First-principles data

1. 1T-HfS2, sheet, 3-layer: PBE+D3(BJ) cleavage energy Ecl 0.43 J/m2
2. orthorhombic Mo3ReS8 in Pmm2: vdW-DF-cx (remark: doubtful: it includes the strain energy of another functional's geometry) formation energy -0.95 eV per atom
3. tetragonal ordered Ga0.5Al0.5N(110) surface in P4/mmm, 12.4 Å thin film: PET-MAD-S 1.6 (machine-learned potential) surface energy σ 1.26 J/m2
4. trigonal HfTe2 in P-3m1, sheet, 1 layer thick: DFT (PBEsol) work function φ 4.76 eV
5. monoclinic IrCS4(010) surface in P2_1/c, 8.5 Å thin film: DFT (PBEsol) work function φ 4.99 eV
6. orthorhombic LiSi2N3(110) surface in Cmc2_1, 9.2 Å thin film: DFT (r2SCAN) IP 5.66 eV
7. tetragonal AgInSe2(110) surface, 8.6 Å thin film: LAK (remark: doubtful: it includes the strain energy of another functional's geometry) surface energy σ 0.38 J/m2
8. orthorhombic ordered Sn0.5Ge0.5S in Pmc2_1, sheet, 3-layer: rev-vdW-DF2 (remark: doubtful) IP 4.17 eV
9. tetragonal ordered CsCl0.2Br0.8(100) surface in I4/m, 5.6 Å thin film: DFT (PBEsol) surface energy σ 0.13 J/m2
10. W2MoS6, sheet: TPSS E_vac − E_CBM 4.14 eV
11. monoclinic NiVTe4(010) surface in P2_1/m, 7.2 Å thin film: DFT (PBEsol) DOS near EF (about ±0.2 eV) 0.620 states/eV per atom
12. orthorhombic Ni2Si in Pnma: optB88-vdW DOS near EF (about ±0.4 eV) 0.411 states/eV per atom
13. monoclinic ordered Ge0.5Si2.5N4 in Pm, Bi atom occupying a Si lattice site (site 2 of 5), sublattice concentration 1/10: DFT (PBEsol) lattice parameter along the a axis 7.788 Å, b-axis length 3.012 Å, average distance from the dopant site to its 4 nearest neighbors 2.119 Å, atomic volume change ΔΩ/Ω0 5.127 %
14. monoclinic TaW2Si6 in C2/m, neutral Si vacancy (next to 5 Si and 5 W), 27 atoms/cell: DFT (PBEsol) DOS near EF (about ±0.4 eV) 0.335 states/eV per atom
15. trigonal Ca2MgNi3H9 in P-3m1: MACE-MPA-0 (machine-learned potential) volume 8.4 Å^3/atom
16. tetragonal YPt2Si2 in P4/nmm, neutral Pt-on-Si antisite defect (5-fold site), 30 atoms/cell: DFT (r2SCAN) (remark: doubtful: the average over energy may be far from the value at the Fermi level itself, and can even change the other way) DOS near EF (about ±0.4 eV) 0.408 states/eV per atom
17. Cs2Pt3S2Se2 in Fmm2, (110) surface, 11.2 Å film: MACE-MPA-0+D3(BJ) (machine-learned potential) surface energy σ 0.95 J/m2
18. rock salt ScN in Fm-3m: DFT (PBEsol) volume 11.2 Å^3/atom [experiment: volume = 10.94 Å³/atom (diffraction)]
19. monoclinic TiSn2S6 in C2/m, sheet, 2-layer: AM05 IP 6.28 eV
20. TiMo in Cmmm, (010) surface, 11.6 Å film: DFT (r2SCAN) surface energy σ 2.33 J/m2
21. Cu3Sn in Pmmn, (100) surface, 6.5 Å film: DFT (LDA) (remark: doubtful: it includes the strain energy of another functional's geometry) surface energy σ 1.56 J/m2
22. monoclinic SnGe2O6 in C2: hybrid DFT (HSE06) calculated band gap Eg 4.26 eV
23. hexagonal SnMoS4 in P-6m2: PBE+D3(BJ) formation energy -0.54 eV per atom
24. monoclinic ScTaPb3Ge in C2: DFT (PBE) ρ 10.96 g/cm^3, mean nearest-neighbour distance 2.934 Å, lattice parameter along the a axis 5.840 Å, b-axis length 9.749 Å, lattice parameter c 5.601 Å, conventional-cell β 119.0 deg
25. beta-Sn(100) surface, 5.9 Å thin film: DFT (PBE) surface energy σ 0.34 J/m2 [experiment: Sn (I41/amd): mean surface energy = 0.68 J/m² (at the melting point)]
26. Ti4CN3 in C2/m, (010) surface, 6.0 Å film: DFT (r2SCAN) (remark: doubtful: it includes the strain energy of another functional's geometry) surface energy σ 3.23 J/m2
27. orthorhombic ordered Sn0.5Ge0.5 in Fmmm, neutral Sn vacancy, +3% biaxial (001) strain, 36-atom supercell, Sn-rich conditions: DFT (r2SCAN) (remark: doubtful: it includes the strain energy of another functional's geometry) E_form 0.94 eV
28. rhombohedral PbGe(11-20) surface in R-3m, 6.9 Å thin film: DFT (PBE) (remark: doubtful: it includes the strain energy of another functional's geometry) surface energy σ 0.23 J/m2
29. orthorhombic ZnInAlO4 in Imma: DFT (LDA) volume 10.8 Å^3/atom
30. rhombohedral ordered Sc0.5Al0.5N in R-3m, Zn atom occupying an Al lattice site, sublattice concentration 1/8: DFT (r2SCAN) lattice parameter along the a axis 3.050 Å, lattice parameter c 29.70 Å, average distance from the dopant site to its 6 nearest neighbors 2.180 Å, atomic volume change ΔΩ/Ω0 1.214 %
31. Zr2VSe6, sheet: DFT (PBE) formation energy -1.09 eV per atom
32. trigonal MgGeN2 in P3m1, neutral Mg vacancy, 36 atoms/cell: PBE+D3(BJ) net spin magnetic moment per cell 2 μ_B, largest on-site spin moment 0.561 μ_B